{"compound": "tetragonal PbTiO3", "system": "(001) plane strained biaxially by -1%", "method": "SCAN", "calculated min. direct gap [eV]": 3.262}
{"compound": "Li2TaNbO6", "space_group": "R-3", "system": "at 2 GPa", "method": "mBJ", "calculated min. direct gap [eV]": 4.042}
{"compound": "alpha-NaOH", "space_group": "Cmcm", "method": "HSE06@PBE", "calculated min. direct gap [eV]": 4.907}
{"compound": "zinc-blende SiGe", "space_group": "F-43m", "method": "GFN1-xTB (tight binding)", "calculated min. direct gap [eV]": 1.858}
{"compound": "CaAl2SnO6", "space_group": "No. 155", "system": "pressurized to 5 GPa", "method": "PBE0@PBE", "calculated min. direct gap [eV]": 3.538}
{"compound": "LiCl", "space_group": "P63mc", "system": "+1.5% shear strain between [0001] and [11-20]", "method": "HSE06@PBE", "calculated min. direct gap [eV]": 7.290, "measured": "unstrained LiCl (rock salt, Fm-3m): band gap 9.4 eV (mostly low-temperature values)"}
{"compound": "Mg2SiGeO6", "space_group": "R3", "method": "B3LYP+D3(BJ)", "calculated min. direct gap [eV]": 6.669}
{"compound": "Sc3AlN4", "space_group": "No. 166", "system": "(10-10) plane strained biaxially by -0.75%", "method": "PW91", "calculated min. direct gap [eV]": 1.465}
{"compound": "Sr2TiSnO6", "space_group": "No. 123", "system": "pressurized to 8 GPa", "method": "revPBE+U", "calculated min. direct gap [eV]": 3.387}
{"compound": "VReS4", "system": "2D form, in-plane strain: +2%, biaxial", "method": "HSE06", "calculated min. direct gap [eV]": 1.692}
{"compound": "MgZnTe2", "space_group": "R3m", "method": "PBE0", "calculated min. direct gap [eV]": 3.049}
{"compound": "WMoSe4", "space_group": "No. 187", "system": "(0001) plane strained biaxially by +1.5%, remaining dimensions unchanged", "method": "HSE06@PBE", "calculated min. direct gap [eV]": 1.807, "measured": "unstrained WMoSe4 (alloy, P63/mmc): smallest direct gap 1.6 eV (80 K, reflectance)"}
{"compound": "Te2MoO9", "space_group": "No. 164", "system": "pressurized to 9 GPa", "method": "PBEsol", "calculated min. direct gap [eV]": 1.231}
{"compound": "KNaMg2As2", "space_group": "No. 99", "system": "(100) plane strained biaxially by +3%, remaining dimensions unchanged", "method": "HSE03", "calculated min. direct gap [eV]": 1.273}
{"compound": "Mg3InGaO6", "space_group": "No. 160", "system": "uniaxial [0001] strain of -4.5%", "method": "PBEsol", "calculated min. direct gap [eV]": 2.084}
{"compound": "SrPbHf2O6", "space_group": "No. 25", "method": "PBE0@PBE", "calculated min. direct gap [eV]": 5.620}
{"compound": "La5YO9", "space_group": "No. 156", "system": "(11-20) plane strained biaxially by +1.5%, remaining dimensions unchanged", "method": "PBE", "calculated min. direct gap [eV]": 3.859}
{"compound": "orthorhombic BaBr2", "space_group": "Pnma", "system": "at 2 GPa", "method": "PBEsol", "calculated min. direct gap [eV]": 3.931}
{"compound": "BaSrHf2O6", "space_group": "P4/mmm", "system": "+6.75% shear strain between [001] and [110]", "method": "PBE", "calculated min. direct gap [eV]": 3.498}
{"compound": "NaAlH4", "space_group": "I41/a", "method": "GW (G0W0 from PBE)", "calculated min. direct gap [eV]": 7.214}
{"compound": "GeSi2N4", "space_group": "No. 6", "system": "(001) plane strained biaxially by +2%, remaining dimensions unchanged", "method": "HSE06@PBE", "calculated min. direct gap [eV]": 4.538}
{"compound": "Bi2S3", "space_group": "No. 62", "system": "uniaxial strain ∥ [010]: +2%, transverse dimensions constant", "method": "HSE06", "calculated min. direct gap [eV]": 1.852, "measured": "Bi2S3 (Pnma): smallest direct gap 1.7 eV (electrodeposited film)"}
{"compound": "Mg3ZnO4", "space_group": "No. 221", "system": "(001) plane strained biaxially by +2%, remaining dimensions unchanged", "method": "GW (G0W0 from PBE)", "calculated min. direct gap [eV]": 4.704}
{"compound": "3C-SiC", "space_group": "F-43m", "system": "+4.5% biaxial strain in the (001) plane, other dimensions held", "method": "PBEsol+D3", "calculated min. direct gap [eV]": 4.325, "measured": "unstrained SiC (cubic, F-43m): smallest direct gap 6.0 eV (300 K)"}